{"formula": "V2GeC", "sg": "P63/mmc", "xc": "r2SCAN+D3", "lattice constant a [Å]": 2.984, "lattice constant c [Å]": 11.977, "measured": "a = 3, c = 12.25 Å (MAX phase)"}
{"formula": "DyVO4", "sg": "I41/amd", "xc": "rVV10", "lattice constant a [Å]": 7.190, "lattice constant c [Å]": 6.353, "measured": "a = 7.12, c = 6.29 Å (powder XRD)"}
{"formula": "orthorhombic Bi2WO6", "sg": "Pca21", "xc": "r2SCAN+rVV10", "lattice constant a [Å]": 5.429, "lattice constant b [Å]": 16.399, "lattice constant c [Å]": 5.428, "measured": "a = 5.434, b = 16.426, c = 5.456 Å (powder XRD, on the paper's own axes)"}
{"formula": "B11 TiAu", "sg": "P4/nmm", "xc": "vdW-DF2", "lattice constant a [Å]": 3.422, "lattice constant c [Å]": 6.368, "measured": "a = 3.335, c = 6.028 Å"}